First-principles data

HSE06 gives a (100)-oriented surface of SnGe4C (No. 119) (3.8 Å film, hydrogen-capped) a VBM depth below vacuum of 4.4 eV.

TASK predicts that YAgOSe (No. 166) has a computed energy band gap of 1.7 eV.

HSE06 predicts that a (110)-oriented surface of MoPt2 (No. 71) (9.0 Å film) has an E_vac − EF of 5.4 eV.

r2SCAN+D4 gives a 2D slab of InGa3Se4 (No. 8) (2 layers) (remark: doubtful) an electron affinity of 4.1 eV.

HSE06 predicts that Ca2PtLi (No. 8) has a computed energy band gap of 0.0 eV.

LDA predicts that K4Re2OCl10 (No. 69) (remark: not the ground state) has a max. atomic spin moment ms of 0.758 Bohr magnetons.

r2SCAN predicts that Ni(Ga) (site 2 of 6) in Ga3AlP3Sb (No. 156) (1 in 18) has a length of lattice vector a of 3.924 Å, a cell length c of 26.40 Å, a mean dopant-site bond length (CN = 4) of 2.368 Å and a relative change in volume per atom of -1.378 %.

r2SCAN+rVV10 gives Li2FeBr4 (No. 65) a max. atomic spin moment ms of 3.608 Bohr magnetons.

PBEsol gives Nb(W) in WMoS2Se2 (No. 31) (1 in 4) (remark: doubtful: it includes the strain energy of another functional's geometry) a substitution energy E_sub of -0.7 eV.

PET-OMat-S (machine-learned potential) gives Sc2Mn2CSi2 (No. 139) a K0 of 145 GPa.

SG4 predicts that Sc4CrCuC4 (No. 8) (remark: doubtful: the average over energy may be far from the value at the Fermi level itself, and can even change the other way) has a DOS near EF (about ±0.4 eV) of 0.439 states/eV per atom.

PBEsol predicts that Rb2SrZn2Se3S (Cm) has an average volume per atom of 28 Å³/atom.

HSE06 gives a (110)-oriented surface of CoPtZn2 (No. 225) (8.3 Å film) an E_vac − EF of 4.6 eV.

HISS predicts that the (100) surface of CaNi2Ga2 (P4/nmm) (8.2 Å film) has an E_vac − EF of 3.9 eV.

WC predicts that a (101)-oriented film of Sc2Sb (about 7 Å thick, with Y for the outermost Sc) has a DOS near EF (about ±0.2 eV) of 1.726 states/eV per atom.

HSE06 gives the (110) surface of NbRhAu (I4mm) (7.1 Å film) an E_vac − EF of 4.9 eV.

rev-vdW-DF2 predicts that a (11-20)-oriented surface of BaYZn2Ge2 (No. 164) (6.4 Å film) has a DOS near EF (about ±0.2 eV) of 0.516 states/eV per atom.

PBEsol predicts that F(O) (site 4 of 7) in Na2ZrGe2O7 (No. 2) (1 in 14) (remark: doubtful: differences from other cells or methods may come from unequal k-meshes, smearings or other settings) has a max. atomic spin moment ms of 0.143 Bohr magnetons.

PBEsol predicts that a (11-20)-oriented surface of In4GaTe3Se2 (No. 166) (6.3 Å film) has a computed energy band gap of 0.0 eV.

BEEF-vdW predicts that Te substituting for P (site 2 of 2) in Ga4NP3 (Pmm2) (1 in 12) (remark: doubtful: it includes the strain energy of another functional's geometry) has a substitution energy E_sub of 1.0 eV.

r2SCAN gives a 2D slab of WSnS2Te2 (No. 8) (2 layers) (remark: doubtful) an E_vac − EF of 5.4 eV.

HSE06 gives neutral V(Nb) (site 1 of 2) in a sheet of SnTiNb2S8 (36-atom cell) (remark: doubtful) an E_vac − EF of 5.7 eV.

Experiment gives GaP (P63mc) a band gap of 2.19 eV (nanostructure, film, 10 K, photoluminescence excitation). PBEsol gives Se(Ga) in 2H-GaP (1 in 24) a computed largest eigenvalue gap in the neighborhood of the Fermi level of 0.609 eV and a computed gap between the highest occupied and lowest unoccupied levels of 0.000 eV.

HSE06 predicts that Cl substituting for O (site 3 of 4) in Gd2Mo3O12 (P-421m) (1 in 24) (remark: doubtful: it includes the strain energy of another functional's geometry) has a substitution energy E_sub of 2.5 eV.